formula; space group; case; functional; remark; ΔEf [eV atom⁻¹]; lab value
trigonal NbHfIn2Si2; P-3m1; -; DFT-PBE; -; 0.13; -
orthorhombic BaRbI3; Pnma; -; PET-OMAD-S+D3(BJ) (machine-learned potential); -; -2.01; -
trigonal AlGaN2; P3m1; P3m1 ordering, 25% unlike pairs; DFT-PBE; -; -0.93; -
RhRuAl2; P4/mmm; -; WC; doubtful: it includes the strain energy of another functional's geometry; -0.90; -
monoclinic B5AlN3Sb3; Pm; -; DFT-PBE; -; 0.25; -
tetragonal SnZnO2; P4mm; -; DFT-r2SCAN; doubtful: it includes the strain energy of another functional's geometry; -1.29; -
AgCuIn2Se4; Aem2; -; DFT-PBE; -; -0.40; -
monoclinic MoW2Si6; C2/m; -; revPBE; doubtful: it includes the strain energy of another functional's geometry; -0.37; -
trigonal Pb2CGe; P3m1; -; PET-OMat-S (machine-learned potential); -; 0.98; -
trigonal SbAuPdSn; P3m1; -; DFT-PBEsol; -; -0.34; -
trigonal Hg2STe; P3m1; -; AM05; -; -0.17; -
Sr2MoTiO6; P4/mmm; -; DFT-PBE; doubtful: it includes the strain energy of another functional's geometry; -2.75; -
hexagonal Sn3Ge3P5N3; P-6; -; DFT-PBEsol; -; 0.36; -
orthorhombic Li2Si2O5 (lithium disilicate); Ccc2; -; DFT-PBEsol; -; -2.71; formation enthalpy -2.948 eV/atom (powder, 298.15 K, hydrofluoric acid solution calorimetry)
Mo4Cr2CN; P-3m1; -; DFT-PBE; doubtful; 0.15; -
LaBiAl2O6; P4/nbm; -; DFT-PBEsol; -; -2.82; -
Cu3Au-type Ni3Sn; -; -; DFT-PBE; -; -0.19; Ni3Sn (MgCd3 type, P63/mmc): formation enthalpy -24.6 kcal/mol (298 K)
trigonal MoWSe2S2; P3m1; -; PBE+D3(BJ); -; -0.80; -
trigonal AlGa3In2Sb6; P3m1; -; PET-MAD-S 1.6 (machine-learned potential); -; -0.22; -
tetragonal Al2AsBi; P-4m2; -; DFT-r2SCAN; -; -0.25; -
ScYN2; P4/mmm; -; RPBE; -; -1.57; -
tetragonal PdSrO2; P4/mmm; -; DFT-PBEsol; -; -1.67; -
RbO; F-43m; -; DFT-r2SCAN; doubtful; -0.28; Rb2O2 (Immm): formation enthalpy -472 kJ/mol (298 K)
orthorhombic Ni2Mn2N; Cmmm; -; DFT-PBEsol; doubtful: it includes the strain energy of another functional's geometry; -0.13; -